We ran DFT (PBEsol) on Ta$_2$F in Fmmm and found that its lattice parameter along the a axis is 3.328 Å, its unit-cell parameter b is 4.319 Å and its unit-cell edge length c is 13.10 Å.

We ran DFT (PBE) on In$_5$CuO$_8$ in F$\bar{4}$3m and found that its lattice parameter along the a axis is 9.176 Å.

We ran DFT (PBEsol) on MgHg4S5 in I-4m2 and found that its lattice parameter along the a axis is 4.147 Å, its unit-cell edge length c is 28.92 Å, its crystal density is 6.589 g/cm^3, its mean nearest-neighbour (NN) spacing is 2.519 Å and its shortest interatomic distance is 2.452 Å.

We ran DFT (PBEsol) on Ni$_5$PtFeMn in P4/mmm and found that its lattice parameter along the a axis is 3.587 Å and its unit-cell edge length c is 7.103 Å.

We ran PBE+D3(BJ) on Sb substituting for Ta in TaVS4 in P-6m2 (1 in 4) and found that its lattice parameter along the a axis is 3.277 Å, its unit-cell edge length c is 11.78 Å, its avg. dopant–NN distance (6 neighbors) is 2.597 Å and its change in cell volume per atom is 2.651 %.

We ran DFT (PBE) on Li$_9$Ge$_4$ in P6$_3$/mmc and found that its lattice parameter along the a axis is 4.472 Å, its unit-cell edge length c is 23.81 Å, its crystal density is 2.843 g/cm^3, its mean nearest-neighbour (NN) spacing is 2.606 Å and its mean Ge–neighbor distance (11 nearest neighbors) is 2.805 Å. Measurements on Li9Ge4 (Cmcm) find a density of 2.71 g/cm³ (single crystal, X-ray density, X-ray diffraction).

When graphite (carbon) in P6$_3$/mmc is calculated with rev-vdW-DF2, the lattice parameter along the a axis is 2.466 Å, the unit-cell edge length c is 6.614 Å, the crystal density is 2.291 g/cm^3, the mean nearest-neighbour (NN) spacing is 1.424 Å and the average layer-to-layer distance is 3.307 Å. When it is measured, a = 2.47, c = 6.724 Å (2H graphite, X-ray powder diffraction) and the density is 2.22 g/cm³ (graphite, 293 K).

When cadmium replacing cobalt (CdCo) in spherocobaltite (cobalt(II) carbonate) (1 in 8) is calculated with r2SCAN meta-GGA (remark: not the ground state), the lattice parameter along the a axis is 4.696 Å, the unit-cell edge length c is 14.98 Å, the avg. dopant–NN distance (6 neighbors) is 2.263 Å and the change in cell volume per atom is 3.153 %.

When magnesium replacing aluminum (MgAl) in ordered In$_{0.5}$Al$_{0.5}$P$_{0.5}$As$_{0.5}$ in Pmm2 (1 in 8) is calculated with r2SCAN meta-GGA, the lattice parameter along the a axis is 4.086 Å, the unit-cell parameter b is 4.113 Å, the unit-cell edge length c is 5.808 Å, the avg. dopant–NN distance (4 neighbors) is 2.552 Å and the change in cell volume per atom is 1.032 %.

When ordered Sn$_{0.6}$Si$_{0.4}$ in R$\bar{3}$m is calculated with DFT (PBEsol), the lattice parameter along the a axis is 4.311 Å and the unit-cell edge length c is 52.96 Å.

When rock-salt LiCl in Fm-3m is calculated with DFT (PBEsol), the lattice parameter along the a axis is 5.061 Å, the crystal density is 2.172 g/cm^3, the mean nearest-neighbour (NN) spacing is 2.530 Å and the mean Li–neighbor distance (6 nearest neighbors) is 2.530 Å. Measurements on it find a = 5.14 Å (300 K) and a density of 2.068 g/cm³ (rock-salt, 298 K).

We ran r2SCAN meta-GGA on Ga substituting for In in chalcopyrite LiInTe2 in I-42d (1 in 8) and found that its lattice parameter along the a axis is 6.476 Å, its unit-cell edge length c is 12.55 Å, its avg. dopant–NN distance (4 neighbors) is 2.640 Å and its change in cell volume per atom is -1.293 %.